Simulation summary

formula & space group & functional & calculated band gap E$_{g}$ [eV] & experiment \\
\hline
cubic SrCo$_{4}$As$_{12}$ & #204 & DFT-r2SCAN & 0.00 & - \\
rhombohedral YOF & #166 & GW (G₀W₀@r²SCAN) & 7.62 & band gap = 7.2 eV (powder) \\
cubic Ba$_{2}$MgTeO$_{6}$ & #225 & DFT-HSE06 & 3.94 & - \\
tetragonal Ni$_{7}$GaAs$_{2}$ & #139 & DFT-r2SCAN & 0.00 & - \\
Ti5Tc4Cu & P4/mmm & DFT-r2SCAN & 0.00 & - \\
CuHg2GaS4 & I-42m & DFT-HSE06 & 1.11 & - \\
tetragonal Ir$_{5}$Sn$_{7}$ & #107 & DFT-r2SCAN & 0.00 & - \\
tetragonal CuMg$_{2}$InSe$_{4}$ & #121 & DFT-HSE06 & 1.90 & - \\
post-perovskite CaPtO$_{3}$ & - & DFT-HSE06 & 3.09 & - \\
CaV2O6 & C2/m & DFT-HSE06 & 4.51 & - \\
Y$_{3}$Al$_{5}$O$_{12}$ garnet & - & DFT-HSE06 & 6.29 & band gap = 8.0 eV \\
Sr4Bi2O & I4/mmm & r²SCAN0 & 2.28 & - \\
Li8PtO6 & R-3 & DFT-HSE06 & 4.02 & - \\
Li2Mn3TiO8 & C2/m & r²SCAN+U & 1.26 & - \\
tetragonal YV$_{2}$Ga$_{4}$ & #139 & DFT-r2SCAN & 0.00 & - \\
alpha-BiTaO$_{4}$ & - & DFT-HSE06 & 4.46 & BiTaO4 (P-1): band gap = 2.77 eV (powder, UV-visible diffuse reflectance) \\
hexagonal Ti$_{3}$ZnC$_{2}$ & #194 & DFT-PBEsol & 0.00 & - \\
tetragonal Ta$_{3}$Pd$_{7}$Au$_{2}$ & #139 & DFT-r2SCAN & 0.00 & - \\
tetragonal Cs$_{2}$Na$_{4}$Zn$_{2}$O$_{5}$ & #136 & DFT-HSE06 & 3.05 & - \\
anti-Ruddlesden–Popper Ca$_{4}$As$_{2}$O & #139 & DFT-HSE06 & 1.93 & - \\
beta-BaZn$_{2}$As$_{2}$ & - & r²SCAN+rVV10 & 0.00 & band gap = 0.23 eV (tetragonal ThCr2Si2-type (beta), ceramic, four-probe dc conductivity) \\
monoclinic P$_{4}$S$_{9}$ & #14 & DFT-HSE06 & 3.49 & - \\
trigonal BaZnO$_{2}$ & #152 & DFT-HSE06 & 3.98 & - \\
orthorhombic Rb$_{2}$MnSe$_{3}$ & #63 & DFT-r2SCAN & 0.00 & - \\
cubic Cs$_{2}$TlAgF$_{6}$ & #225 & DFT-HSE06 & 2.28 & - \\
Ca2Ga2O5 & Ima2 & DFT-HSE06 & 4.02 & - \\
MgHgSi2As4 & I-4 & DFT-r2SCAN & 1.14 & - \\
monoclinic Na$_{2}$Sn$_{2}$S$_{5}$ & #15 & r²SCAN+rVV10 & 1.93 & - \\
Ba3Ru2O9 & R-3c & DFT-r2SCAN & 0.00 & - \\
rhombohedral ZnSnF$_{6}$ & #148 & DFT-HSE06 & 6.40 & - \\
MgAlCrO$_{4}$ spinel & #74 & DFT-HSE06 & 5.22 & - \\
monoclinic Bi$_{3}$MnO$_{7}$ & #6 & r²SCAN+U & 0.39 & - \\